Calculated properties

formula  symmetry  case  method  remark  result  measured
ordered WSi$_{0.5}$Ge$_{1.5}$  #8  -  PBEsol  -  mean distance between the tungsten site and the 4 closest atoms 2.545 angstrom  -
Sb2O  Cmce  at 6 GPa  PBEsol  -  density of states within about 0.4 eV of the Fermi energy 0.174 states/eV per atom  -
ordered Sn$_{0.2}$Si$_{0.8}$C  #160  -1.5% biaxial strain in the (0001) plane  LDA  -  electron effective mass 0.35 mₑ  -
Nb$_{3}$TiC$_{2}$N$_{2}$  #187  -  PBE  -  B$_{0}$ 290 GPa  -
WNbTa$_{2}$O$_{8}$  #44  -0.8% biaxial strain in the (001) plane  PBEsol  -  a-axis length 6.897 angstrom; cell length b 6.900 angstrom; lattice parameter c 5.773 angstrom; mass density 9.266 g/cc; average nearest-neighbor distance 1.984 angstrom; shortest O–neighbor distance in the first coordination shell 1.949 angstrom  -
W$_{4}$Ti$_{3}$  #69  +0.8% uniaxial strain along [001]  PET-MAD-S 1.6 (machine-learned potential)  -  strain energy 0.646 meV atom⁻¹; applied uniaxial stress (σ > 0 for tension) 1.573 GPa  -
Al$_{3}$Co$_{3}$TaTi  #115  -  PET-OMat-S (machine-learned potential)  -  single-crystal elastic constant C44 78.91 GPa; ν$_{H}$ 0.326; longitudinal sound velocity v$_{l}$ (polycrystalline) 5.538 km/s; transverse wave speed c$_{T}$ in a polycrystalline solid 2.811 km/s; Debye temperature (elastic) 392.1 K  -
SnS$_{2}$  #227  -0.5% biaxial strain in the (001) plane  PBEsol  -  average volume per atom 23.9 Å^3/atom  -
cubic HfBaS$_{3}$  -  -  PBE  -  formation energy per atom -1.83 eV/atom  -
GaAl5N5P  P3m1  -  PBEsol  -  density of states within about 0.4 eV of the Fermi energy 0.082 states/eV per atom  -
ordered ZnSe$_{0.5}$Te$_{0.5}$  #156  -  PBE  -  B$_{0}$ 45 GPa  -
Ca$_{6}$P$_{3}$Br$_{2}$Cl  #157  -  PBE+D3(BJ)  doubtful  harmonic average of the effective mass of holes over crystal directions 1.210 mₑ  -
GaAgS$_{2}$  #160  -  PBE  -  average volume per atom 19.6 Å^3/atom  GaAgS2 (I-42d): volume 21.15 Å³/atom (diffraction)
Fe$_{2}$MnGe  #166  -  PBE  doubtful  average volume per atom 11.6 Å^3/atom  -
BiLiCs$_{2}$Cl$_{6}$  #123  -  PBEsol  without LO-TO splitting  ω$_{max}$(Γ) 254 cm-1  -
ordered CdSe$_{0.75}$Te$_{0.25}$  #8  +3.38% shear strain between [010] and [100]  r2SCAN  -  electron effective mass 0.09 mₑ  -
Fe$_{3}$Y  #166  -  PBEsol  -  net magnetization 1.20 μB per atom  net moment 1.22 μB/atom (at a low temperature)
MoNbSe$_{4}$  #187  -1.2% biaxial strain in the (0001) plane  r2SCAN+rVV10  doubtful: the differences between the cells may be largely numerical noise or rounding  density of states within about 0.2 eV of the Fermi energy 0.448 states/eV per atom  -
BiAlAg$_{6}$  #25  -0.75% uniaxial strain along [010]  r2SCAN  -  density of states within about 0.2 eV of the Fermi energy 0.270 states/eV per atom  -
MnV2P4O14  P-1  -  PBE+U  -  average volume per atom 12.3 Å^3/atom  -
beta-Sn  I41/amd  -0.8% uniaxial strain along [110]  GFN1-xTB (tight binding)  without LO-TO splitting  ω$_{max}$(Γ) 210 cm-1  Sn (β-Sn, I41/amd): highest zone-centre phonon 126.6 cm⁻¹ (Γ5 mode, zero-pressure value of fit to pressure data, Raman spectroscopy)
HfSiO4  Cmmm  -1% biaxial strain in the (001) plane  PBE  -  computed E$_{g}$^dir 1.903 eV  -
diamond-cubic Ge  Fd-3m  at 1.5 GPa  GFN1-xTB (tight binding)  -  B$_{0}$ 78 GPa  Ge (diamond, Fd-3m) at ambient pressure: bulk modulus 75 GPa (300 K)
tetrataenite (FeNi)  -  -  SevenNet-l3i5 (machine-learned potential)  -  average volume per atom 11.3 Å^3/atom  volume 11.49 Å³/atom (diffraction)
GaCo$_{2}$LiO$_{4}$  #12  +3% biaxial strain in the (001) plane  PBEsol  -  strain energy 9.473 meV atom⁻¹; mean in-plane stress (negative in compression) 5.221 GPa  -
LuAlMgO$_{4}$  #107  -  PBEsol  -  mass density 6.477 g/cc; average nearest-neighbor distance 1.855 angstrom; a-axis length 3.718 angstrom; lattice parameter c 10.77 angstrom; average first-shell bond length around the Al site 1.769 angstrom  -
α-GeTe  R3m  -0.5% biaxial strain in the (11-20) plane  HSE06@PBE  -  computed energy band gap 0.56 eV  unstrained GeTe (R3m): optical gap 0.5 eV
SbGa$_{2}$P$_{2}$As  #44  -  PBE  -  density of states within about 0.2 eV of the Fermi energy 0.156 states/eV per atom  -
CoFeLi$_{2}$O$_{4}$  #119  -  AM05  -  density of states within about 0.2 eV of the Fermi energy 0.618 states/eV per atom; spin polarization near the Fermi level -51.15 %; highest spin moment of any atom 2.538 μ_B  -
In4AsSb3  P3m1  -  PBE  doubtful  density of states within about 0.2 eV of the Fermi energy 0.042 states/eV per atom  -
ordered NbAs$_{0.5}$P$_{0.5}$  #7  -0.5% uniaxial strain along [100]  PET-OMAD-S (machine-learned potential)  -  average volume per atom 16.4 Å^3/atom  -
CoSe  Fm-3m  at 3 GPa  PBE  -  density of states within about 0.2 eV of the Fermi energy 1.262 states/eV per atom; average Fermi velocity 4.041 10⁵ m/s; enthalpy relative to the P63/mmc phase 245.7 meV atom⁻¹  -